We ran LDA on Sn4SiGe3 (Pmm2) and found that its volume is 27.7 Å³ per atom.
When Zr3NiO (Cmcm) (+2% biaxial strain in the (001) plane) is calculated with HISS, the volume is 16.3 Å³ per atom.
We ran GGA-PBEsol on Na2SiSO6 (R3, #146) and found that its volume is 9.8 Å³ per atom.
When Al3GaP3As (Pm, #6) is calculated with r²SCAN, the volume is 21.1 Å³ per atom.
When Al3GaPAs3 (Cm, #8) is calculated with PET-OMat-S (machine-learned potential), the volume is 22.9 Å³ per atom.
We ran HISS on Al3AgZr4 (I4/mmm, #139) and found that its volume is 19.3 Å³ per atom.
We ran LDA on WTi (P2_1/m, #11) and found that its volume is 15.3 Å³ per atom.
We ran HISS on CuAsS (P-3m1, #164) (-2.4% biaxial strain in the (10-10) plane) and found that its volume is 18.8 Å³ per atom. In the lab, unstrained CuAsS (Pnma) shows a volume of 19.37 Å³/atom (diffraction).
We ran HISS+SOC on Rb2InAsI6 (R3) (at 1 GPa) and found that its volume is 40.8 Å³ per atom.
When AlScYN3 (P3m1, #156) (+0.8% uniaxial strain along [1-100]) is calculated with rev-vdW-DF2, the volume is 11.4 Å³ per atom.
We ran LDA on MgZnSSe (R3m) and found that its volume is 22.3 Å³ per atom.
We ran LDA on HfZrRh2As2 (R3m) and found that its volume is 17.9 Å³ per atom.
We ran LDA on LaIrIn3 (I4mm) and found that its volume is 23.3 Å³ per atom.
We ran PET-OMat-S (machine-learned potential) on SrZnGa (P63/mmc) and found that its volume is 25.1 Å³ per atom.
We ran GGA-PBEsol on Ti3HfAl8 (P3m1) and found that its volume is 16.0 Å³ per atom.
When Ir8Mn (I4/mmm, #139) is calculated with HSEsol, the volume is 13.7 Å³ per atom.
We ran GGA-PBEsol on NiPtCo4 (P6/mmm, #191) (at 12 GPa) and found that its volume is 10.9 Å³ per atom.
We ran MACE-MPA-0 (machine-learned potential) on Ga4N3P (I-42m, #121) and found that its volume is 13.7 Å³ per atom.
We ran GGA-PBEsol on Ag3AlGa2O6 (C2/m) (-1% uniaxial strain along [001]) and found that its volume is 11.6 Å³ per atom.
When CaHN (I4mm) is calculated with r²SCAN+D3(BJ), the volume is 11.5 Å³ per atom.
When ordered Mg0.25Zn0.75O (P-43m, #215) (at 4 GPa) is calculated with rigid-ion Morse (force field), the volume is 11.5 Å³ per atom.
When Ga2SeTe2 (Imm2) is calculated with MACE-MPA-0 (machine-learned potential), the volume is 30.8 Å³ per atom.
We ran GGA-PBEsol on Mn2MgP2 (P-3m1, #164) and found that its volume is 14.4 Å³ per atom.
We ran HSE on V5Cu (Cmmm) and found that its volume is 12.9 Å³ per atom.